{"formula": "alpha-Ga2O3", "sg": "R-3c", "xc": "SevenNet-l3i5 (machine-learned potential)", "volume [Å³ per atom]": 10.1, "experiment": "Ga2O3 (C2/m): volume = 10.44 Å³/atom (273 K, diffraction)"}
{"formula": "ordered In0.4Ga0.6P", "sg": "C2", "xc": "GFN1-xTB (tight binding)", "volume [Å³ per atom]": 23.6}